Simulation summary

Q: What does r2SCAN meta-GGA give for a neutral C interstitial in NbS (space group P-3m1) (36-atom cell)?
A: The largest shift of a host atom is 0.750 Å.

Q: What does vdW-DF give for strontium incorporated on the lanthanum sublattice in NbLaBa2O6 (space group C2/m, No. 12) (1 out of 4)?
A: The calculated widest gap near the Fermi level is 3.173 eV and the calculated gap between filled and empty levels is 0.000 eV.

Task: estimate the PET-OMat-S+D3(BJ) (machine-learned potential) result for In2Ga2SSe3 (space group Cm) (remark: without LO-TO splitting).
Answer: top optical phonon 286 cm⁻¹

Q: What does GGA-PBE give for a neutral Cr vacancy in CrSi2 (space group I4/mmm) (27-atom cell)?
A: The mean outward shift of the defect site's first shell of neighbours is -0.015 Å and the largest shift of a host atom is 0.032 Å.

Task: estimate the PET-OMat-S+D3(BJ) (machine-learned potential) result for a neutral iodine monovacancy (next to 3 Mg) in a sheet of Mg2CaI6 (27-site supercell, all Δμ = 0 relative to the elemental phases).
Answer: defect formation energy 3.12 eV

Task: estimate the GGA-PBE result for M'-TaYO4.
Answer: volume 12.5 Å³ per atom
As measured, it has a volume of 12.25 Å³/atom (diffraction).

Task: estimate the GGA-PBEsol result for the (110) C surface (space group Fd-3m, No. 227) (6.3-Å-thick slab passivated with hydrogen).
Answer: ionization potential 3.33 eV

Task: estimate the GGA-PBEsol result for perovskite RhLaO3.
Answer: lattice constant a 5.769 Å, lattice constant b 7.833 Å, lattice constant c 5.424 Å, density 7.852 g/cm³, mean distance to the nearest neighbour 2.106 Å and shortest distance between two atoms 2.036 Å
Measurements on RhLaO3 (Pnma) find a = 3.94 Å (perovskite, only a listed, on the paper's own axes) and a density of 7.866 g/cm³ (perovskite, from unit-cell volume).

Q: What does GGA-PBEsol give for the (110) Cu4OS surface (space group P-43m, No. 215) (9.6 Å thick)?
A: The mean distance to the nearest neighbour is 1.962 Å, the distance between the film's outermost nuclei is 6.365 Å and the shortest distance between two atoms is 1.873 Å.

Task: estimate the PBE+rVV10L result for AuCd-type PtMo (remark: doubtful: it includes the strain energy of another functional's geometry).
Answer: energy of formation -0.33 eV per atom

Q: What does PBE+D3(BJ) give for an atomically thin sheet of InP (space group P4/nmm, No. 129) (thickness of 2 layers)?
A: The work function is 5.61 eV.
When InP (zincblende, F-43m) is measured, the work function is 4.65 eV (5e+15 carriers per cm³, 300 K, n-type, photoemission).

Q: What does GGA-PBE give for the (11-20) Mg2AsI surface (space group R3m, No. 160) (4.4 Å thick)?
A: The electron affinity is 3.33 eV.

Q: What does r2SCAN+rVV10 give for antimony incorporated on the sulfur sublattice (site 1 of 3) in MoTaS3Se (space group P3m1, No. 156) (1 out of 12)?
A: The density of states within about 0.4 eV of the Fermi level is 0.313 states/eV per atom.

Task: estimate the PET-OMAD-S (machine-learned potential) result for Mo3TiN4 (space group P-3m1, No. 164).
Answer: shear modulus (Hill average) 195.1 GPa, Young's modulus (Hill average) 487.6 GPa, elastic constant C11 536.1 GPa, elastic constant C12 188.1 GPa, elastic constant C13 204.3 GPa and elastic constant C33 673.5 GPa

Q: What does r2SCAN+D3(BJ) give for an atomically thin sheet of MoSeTe (space group R3m, No. 160) (1L nanosheet)?
A: The cleavage energy is 0.47 J/m².

Q: What does MACE-MPA-0 (machine-learned potential) give for iodine incorporated on the selenium sublattice in W2S3Se (space group P3m1, No. 156) (1 out of 4) (remark: doubtful: it includes the strain energy of another functional's geometry)?
A: The substitution energy is 1.39 eV.